When Ba3GeS5 (Pnma) is measured, the volume is 27.49 Å³/atom (296 K, diffraction). With MS2, we obtain for Ba3GeS5 (space group Pnma) an atomic volume of 28 Å³/atom.